When Na2SiMoN4 (space group I-4) is calculated with DFT-PBEsol, the Voigt–Reuss–Hill shear modulus is 45.95 GPa, the Hill Young's modulus E_H is 115.7 GPa, the elastic stiffness constant C11 is 149.2 GPa, the elastic stiffness constant C12 is 30.51 GPa and the elastic stiffness constant C13 is 62.33 GPa.
When C18H12N6NiS4 (space group P-1) (at 2 GPa) is calculated with HSE06+D3(BJ), the calculated minimum vertical band gap is 2.090 eV.
In the lab, unstrained Li3PO4 (Pnma) shows an optical gap of 8.16 eV (single crystal, 293 K, optical absorption edge at K = 100 cm-1). We ran AM05 on Li3PO4 (space group Pnma) (+3% biaxial strain in the (010) plane, other dimensions held) and found that its calculated minimum vertical band gap is 5.751 eV.
We ran MACE-MPA-0 (machine-learned potential) on MnHg3Se4 (space group P-43m) (+1% biaxial strain in the (111) plane) and found that its strain energy is 1.272 meV per atom and its mean in-plane normal stress in the tension-positive convention is 0.689 GPa.
We ran SevenNet-0 (machine-learned potential) on Cu8Sn3 (space group C2/m) and found that its volume is 14.8 Å³ per atom.
When RhPt2NiAl4 (space group Cmmm) is calculated with DFT (r2SCAN), the heat of formation is -0.95 eV per atom.
When IrCu11 (space group P-62m) (on the lattice of IrCo11) is calculated with BEEF-vdW, the DOS within ~0.4 eV of E_F is 0.400 states/eV per atom.
We ran MS-PBEl on BaSrBiSbO6 (space group F-43m) and found that its volume is 15.9 Å³ per atom.
When Hf3Ru4Zn (space group R-3m) is calculated with hybrid DFT (HSE06), the volume is 15.9 Å³ per atom.
When Rb2NiBrCl2I (space group Amm2) is calculated with hybrid DFT (HSE06), the calculated electronic band gap is 2.66 eV.
When IrPtCo6Si4 (space group Pm) is calculated with DFT-PBEsol, the minimum first-shell coordination distance d_min of Ir is 2.390 Å and the longest Ir–X distance (X = first-shell neighbor) is 2.714 Å.
When Sn3NbN (space group Pm-3m) is calculated with DFT (r2SCAN), the heat of formation is 0.72 eV per atom.
We ran DFT (r2SCAN) on Rb2SCl4 (space group I4/mmm) and found that its bulk modulus B_0 is 13 GPa.
When In4B3P6Sb (space group R3m) is calculated with PET-OMat-S (machine-learned potential), the heat of formation is 0.15 eV per atom.
We ran vdW-DF-C09 on Y2NBi (space group P4/nmm) (+6.75% shear strain between [100] and [001]) and found that its calculated electronic band gap is 0.00 eV.
We ran DFT-PBEsol on TaMnAu6 (space group C2/m) (remark: without LO-TO splitting) and found that its highest phonon wavenumber at q = 0 (without LO–TO splitting) is 173 cm⁻¹.
When ordered CdS0.5Se0.5 (space group P3m1) is calculated with Stillinger-Weber (force field), the bulk modulus B_0 is 57 GPa.
When CuPt-ordered In2PAs (space group R3m) is calculated with GFN1-xTB (tight binding), the volume is 27.2 Å³ per atom.
When Cd2CrAl3O8 (space group R-3m) is calculated with hybrid DFT (HSE06), the magnetic moment is 0.21 μB/atom.
We ran DFT (r2SCAN) on BaNiC2O6 (space group R-3m) (remark: not the ground state) and found that its heat of formation is -1.91 eV per atom.
We ran PBEsol+SOC on MnIn2Al6 (space group P-62c) and found that its DOS within ~0.4 eV of E_F is 0.468 states/eV per atom, its highest spin moment of any atom is 2.886 Bohr magnetons and its maximum absolute local orbital moment is 0.020 Bohr magnetons.
We ran DFT (r2SCAN) on Ag3Cu3Sn2 (space group R3m) (at 1.5 GPa) and found that its relative volume variation is -1.399 %.
We ran DFT-PBEsol on CsRbO2 (space group C2/c) (on the lattice of CsKO2) and found that its m_h* (harmonic average over directions) is 3.923 mₑ.
We ran vdW-DF-cx on Ti3Se5Te (space group R3) (on the lattice of Hf3Se5Te) and found that its DOS within ~0.2 eV of E_F is 0.337 states/eV per atom.